1. tungsten disulfide, 2D sheet, uniaxially strained in-plane by +0.5%, normal to a shortest lattice vector: HSE06@PBE theoretical smallest direct gap 2.458 eV
2. MgAl₂ZrO₆ (R32): r2SCAN theoretical smallest direct gap 4.389 eV
3. SnGe₂Se₂Te (P3m1): HSE06 theoretical smallest direct gap 0.538 eV
4. Sc₂Ge₂Te₅ (P3̄m1), +2.4% [112̄0] uniaxial strain, lateral dimensions fixed: rev-vdW-DF2 theoretical smallest direct gap 0.762 eV
5. BaAlSiH (P3m1), biaxially strained by -0.8% in the (0001) plane: GW (G₀W₀@LDA) theoretical smallest direct gap 1.444 eV
6. Rb₂PbCdCl₆ (P4/mmm): HSE06@PBE theoretical smallest direct gap 3.030 eV
7. Hg2Mg2SeSTe2 (Pmm2): HSE06+D3(BJ) theoretical smallest direct gap 1.331 eV
8. GaAl3N4 (P3m1): LDA theoretical smallest direct gap 3.510 eV [experiment: Al0.75Ga0.25N (alloy, wurtzite, P63mc): band gap 5.25 eV (film, 300 K, deep-UV photoluminescence)]
9. anatase TiO2 (I41/amd): GW (G₀W₀@PBE) theoretical smallest direct gap 3.943 eV [experiment: smallest direct gap 3.98 eV (anatase, experiment quoted from earlier work)]
10. ordered Sn₀.₆Si₀.₄ (Cm): B3LYP theoretical smallest direct gap 0.967 eV
11. ordered Si₀.₂₅Ge₀.₇₅ (P3m1): r2SCAN+SOC theoretical smallest direct gap 0.592 eV
12. tetragonal tungsten trioxide (P4/nmm), biaxially strained by -0.5% in the (100) plane: PW91 theoretical smallest direct gap 0.381 eV [experiment: unstrained WO3 (P21/c): smallest direct gap 3.5 eV (direct optical gap, photoelectrochemical)]
13. InGaScAlO₆ (Cm), +1.5% uniaxial strain parallel to [010]: PBEsol theoretical smallest direct gap 2.436 eV
14. ordered CdS₀.₅Se₀.₅ (P3m1), biaxially strained by +0.75% in the (0001) plane: HSE06@PBE theoretical smallest direct gap 1.625 eV
15. Mg₂ZnO₃ (P3̄m1): GW (G₀W₀@PBE) theoretical smallest direct gap 5.639 eV
16. anatase hafnium oxide: mBJ theoretical smallest direct gap 6.400 eV [experiment: HfO2 (monoclinic, P21/c): smallest direct gap 5.61 eV (powder, 300 K, diffuse reflectance)]
17. MgZn3O4 (Cm): GW (G₀W₀@PBE) theoretical smallest direct gap 2.716 eV [experiment: Mg0.25Zn0.75O (alloy, wurtzite, P63mc): band gap 3.8 eV (film, 300 K, optical absorption)]
18. InSbSTe₂, 2D sheet, with the lattice vectors of BiSbSTe₂: PBE (remark: doubtful) theoretical smallest direct gap 0.720 eV
19. MgPb2S2Se (Imm2), +1.5% biaxial strain in the (100) plane: PBEsol theoretical smallest direct gap 1.033 eV
20. MgSc6HfO12 (C2), -1.5% biaxial strain in the (001) plane, other dimensions held: PW91 theoretical smallest direct gap 3.803 eV
21. anhydrite (CaSO4) (Cmcm): HSE06@PBE theoretical smallest direct gap 8.610 eV
22. CaCd₂P₂ (P3̄m1): SCAN theoretical smallest direct gap 1.379 eV [experiment: band gap 1.58 eV (powder, photoluminescence)]
23. MgCdZn4O6 (Cm), -2.4% uniaxial strain along [010]: mBJ theoretical smallest direct gap 2.478 eV
24. GaAlSb2 (P-4m2): PBEsol0 theoretical smallest direct gap 1.549 eV